Calculations on LaScPt2Ge2(10-10) (P-3m1, #164) (slab thickness = 15.1 Å) with r2SCAN yield a WF of 4.71 eV.
Calculations on the Ta(Zr) defect (site 3 of 3) in ScZr5Ru4 (P4/mmm, #123) (1 of 20 replaced) with r2SCAN+SOC (remark: doubtful: it includes the strain energy of another functional's geometry) yield a substitutional energy of 0.65 eV.
Calculations on a (110)-oriented slab of Hf5RuRh4 (t ≈ 9 Å, outermost Rh atoms replaced with Co) with r2SCAN yield a DOS near EF (about ±0.2 eV) of 0.560 states/eV per atom.
Calculations on Ba2LaRuO6 (R-3, #148) with vdW-DF-cx (remark: not the ground state) yield a max. atomic spin moment ms of 1.947 μ_B. Experimentally, Ba2LaRuO6 (P-1) has an ordered moment of 1.96 μB (powder, for Ru, neutron diffraction).
Calculations on the neutral v(S) defect in Zr5Sb3S (P-31m, #162) (54-atom supercell) with vdW-DF-C09 yield a DOS near EF (about ±0.4 eV) of 0.559 states/eV per atom.
With PBEsol, we obtain for DyCo2Ge2 (I4/mmm) a formation energy per atom of -0.67 eV/atom.
With PBEsol, we obtain for CoPt3Cu5 (Fmm2, #42) a magnetic moment per atom of 0.28 μB/atom.
Calculations on CaPb2SnTe4 (P2/m) with PBEsol yield a bulk modulus of 44 GPa.
Calculations on Ni3Ti-type ZrPt3(0001) (slab thickness = 20.8 Å) with r2SCAN yield an average nearest-neighbour interatomic distance of 2.800 Å, a slab thickness d between the centres of the outermost atoms of 18.52 Å and a min. internuclear distance of 2.763 Å.
With HSE06, we obtain for the Li(Au) defect in ZrAuAl2 (P4/mmm, #123) (1 of 8 replaced) a DOS near EF (about ±0.4 eV) of 0.335 states/eV per atom.
With PBEsol, we obtain for the (001) surface of GdS2 (P21/c) (3.9 Å film) a max. atomic spin moment ms of 6.910 μ_B.
Calculations on AgSn(100) (I4/m, #87) (slab thickness = 5.3 Å) with LDA (remark: doubtful) yield a DOS near EF (about ±0.2 eV) of 0.519 states/eV per atom.
Calculations on MoRu3Al2 (P4/mmm, #123) with PBEsol (remark: without LO-TO splitting) yield a highest optical phonon frequency at Γ of 353 cm⁻¹.
Calculations on the Cs(Fr) defect in Fr2MoAgBr6 (Fm-3m, #225) (1 of 8 replaced) with HSE06 (remark: doubtful: it includes the strain energy of another functional's geometry) yield a substitutional energy of -0.15 eV.
Calculations on Y2PtIn(110) (P4/mmm, #123) (slab thickness = 12.5 Å) with rMS-RPBEl (remark: doubtful: it includes the strain energy of another functional's geometry) yield a γ_surf of 0.93 J/m2.
Calculations on Sb substituting for Sn in ZrSnS2Se2 (Cc) (1 in 4) with PBEsol yield a substitutional energy of 0.43 eV.
Calculations on the Fe(Cu) defect (site 2 of 2) in Cu3PSe4 (Pmn2_1, #31) (1 of 12 replaced) with SCAN+rVV10 yield a M_tot per cell of 2.999 μ_B and a max. atomic spin moment ms of 2.950 μ_B.
With PBEsol, we obtain for TiCoAl (I4mm, #107) a lowest ω_opt(Γ) (< 0 if imaginary) of 192.7 cm⁻¹.
Calculations on TiNb2N3(11-20) (P-6m2, #187) (slab thickness = 5.8 Å) with HSE06 yield a computed bandgap energy of 0.00 eV.
Calculations on the Rb(Cs) defect in CsGdS2 (R-3m, #166) (1 of 7 replaced) with r2SCAN (remark: doubtful: it includes the strain energy of another functional's geometry) yield a substitutional energy of 0.00 eV.
Calculations on ordered SnSe0.25S0.25Te0.5 (Pm, #6) with r2SCAN yield a formation energy per atom of -0.34 eV/atom.
Calculations on ordered Sc0.5In0.5N(100) (Pmma, #51) (slab thickness = 11.3 Å) with HISS yield an ionization potential (IP) of 4.46 eV.
With BEEF-vdW, we obtain for a neutral Pd vacancy (site 1 of 3) in CaPd6Cu6 (C2/m) (26-atom cell, from the pure elements) (remark: doubtful: it includes the strain energy of another functional's geometry) a ΔEf of 1.05 eV.
With r2SCAN, we obtain for the (010) surface of Sc5MoN6 (C2/m) (9.3 Å film) a DOS near EF (about ±0.2 eV) of 0.510 states/eV per atom.